Calculated properties

PbVO3Cl (space group Pnma) by BLYP (remark: it relaxed far from the starting structure) → lattice constant a 11.356 angstrom, length of lattice vector b 5.357 angstrom, unit-cell parameter c 8.143 angstrom [lab value: a = 10.022, b = 5.288, c = 7.171 Å (single crystal, 153 K, single-crystal X-ray diffraction, on the paper's own axes)]
alpha-VIr (space group Cmmm) by B3LYP (remark: in its own antiferromagnetic order) → magnetization M 0.0 μB/atom
rock salt calcium sulfide (space group Fm-3m) by PBEsol → lattice constant a 5.633 angstrom [lab value: a = 5.689 Å (powder, X-ray diffraction)]
Na3Sn2ClF6 (space group R-3c), on the r2SCAN structure by evGW0 → theoretical energy band gap 6.1 eV [lab value: band gap = 3.88 eV (UV-vis-NIR diffuse reflectance)]